Calculated properties

YAgO₂ in P6₃/mmc, no. 194, under 8 GPa by PBEsol (remark: without LO-TO splitting) → maximum zone-center phonon frequency (no LO-TO splitting) 703 cm⁻¹
MoVS₂Se₂ in P6̄m2, no. 187 by rVV10 (remark: without LO-TO splitting) → maximum zone-center phonon frequency (no LO-TO splitting) 382 cm⁻¹
Ni₂Ga₂Al in P3̄m1, no. 164, +1% (0001) biaxial strain by HSE12 (remark: without LO-TO splitting) → maximum zone-center phonon frequency (no LO-TO splitting) 339 cm⁻¹
1T-niobium ditelluride in P3̄m1, no. 164, uniaxial [11̄00] strain of -1.5% by HSE06+D3(BJ) (remark: without LO-TO splitting) → maximum zone-center phonon frequency (no LO-TO splitting) 285 cm⁻¹ [expt.: unstrained NbTe2 (monoclinic distorted 1T, C2/m): highest zone-centre phonon 254.1 cm⁻¹ (Raman spectroscopy)]
TiVGaAl in Pmmm, no. 47 by HISS (remark: without LO-TO splitting) → maximum zone-center phonon frequency (no LO-TO splitting) 346 cm⁻¹
V₂Co in I4/mcm, no. 140, in the Ta₂Co lattice by PET-OMat-S (machine-learned potential) (remark: without LO-TO splitting) → maximum zone-center phonon frequency (no LO-TO splitting) 236 cm⁻¹
Ti₂ZnIn in P4/mmm, no. 123 by PET-MAD-S 1.6 (machine-learned potential) (remark: without LO-TO splitting) → maximum zone-center phonon frequency (no LO-TO splitting) 282 cm⁻¹
Sc₂SiTe in R3̄m, no. 166, (101̄0)-plane biaxial strain: +2%, cell clamped out of plane by PBEsol (remark: without LO-TO splitting) → maximum zone-center phonon frequency (no LO-TO splitting) 310 cm⁻¹
LaRh₂GaGe in I4mm, no. 107 by PBEsol (remark: without LO-TO splitting) → maximum zone-center phonon frequency (no LO-TO splitting) 264 cm⁻¹
ordered Cd₀.₂₅Zn₀.₇₅Se in P4̄m2, no. 115, -0.75% (110) biaxial strain by PBEsol (remark: without LO-TO splitting) → maximum zone-center phonon frequency (no LO-TO splitting) 230 cm⁻¹
Eu2O2Se in P-3m1, -2% uniaxial strain along [11-20] by r²SCAN (remark: without LO-TO splitting) → maximum zone-center phonon frequency (no LO-TO splitting) 405 cm⁻¹
PbSnTe2 in R3m, +2.4% uniaxial strain along [1-100], other dimensions held by HSE06 (remark: without LO-TO splitting) → maximum zone-center phonon frequency (no LO-TO splitting) 136 cm⁻¹ [expt.: unstrained Pb0.5Sn0.5Te (alloy, cubic rocksalt, Fm-3m): highest zone-centre phonon 41.13 cm⁻¹ (300 K, inelastic neutron scattering)]
KBaHgBi in F-43m by PET-MAD-S 1.6 (machine-learned potential) (remark: without LO-TO splitting) → maximum zone-center phonon frequency (no LO-TO splitting) 115 cm⁻¹
SrMgYWO₆ in Cm, no. 8, in the CaMgYWO₆ lattice by PBEsol (remark: without LO-TO splitting) → maximum zone-center phonon frequency (no LO-TO splitting) 792 cm⁻¹
NaLaS2 in R-3m by r²SCAN (remark: without LO-TO splitting) → maximum zone-center phonon frequency (no LO-TO splitting) 248 cm⁻¹
hcp gold in P6₃/mmc, no. 194, uniaxial [112̄0] strain of +0.5% by HSE06 (remark: doubtful: the k-mesh, or the interpolation on it, may be too coarse; without LO-TO splitting) → maximum zone-center phonon frequency (no LO-TO splitting) 140 cm⁻¹
ordered Ta₀.₂Nb₀.₈N in Amm2, no. 38 by MACE-MPA-0 (machine-learned potential) (remark: without LO-TO splitting) → maximum zone-center phonon frequency (no LO-TO splitting) 596 cm⁻¹
ordered BeSe₀.₂₅Te₀.₇₅ in P4̄m2, no. 115, under 2 GPa by LDA (remark: without LO-TO splitting) → maximum zone-center phonon frequency (no LO-TO splitting) 584 cm⁻¹
CuInPd in P2₁/m, no. 11 by PBEsol (remark: without LO-TO splitting) → maximum zone-center phonon frequency (no LO-TO splitting) 199 cm⁻¹
ordered Mg₀.₅Cd₀.₂₅Zn₀.₂₅Te in Pmm2, no. 25 by r²SCAN (remark: without LO-TO splitting) → maximum zone-center phonon frequency (no LO-TO splitting) 264 cm⁻¹
Ca₃Al₂Te₆ in R3, no. 146 by PBEsol (remark: without LO-TO splitting) → maximum zone-center phonon frequency (no LO-TO splitting) 325 cm⁻¹
HfN (hafnium nitride) in P6̄2m, no. 189 by SevenNet-0 (machine-learned potential) (remark: without LO-TO splitting) → maximum zone-center phonon frequency (no LO-TO splitting) 614 cm⁻¹
BeCdSi2As4 in I-4 by PBEsol (remark: without LO-TO splitting) → maximum zone-center phonon frequency (no LO-TO splitting) 479 cm⁻¹
Mo₃SSe₄Te in Cm, no. 8 by r2SCAN+D3(BJ) (remark: without LO-TO splitting) → maximum zone-center phonon frequency (no LO-TO splitting) 400 cm⁻¹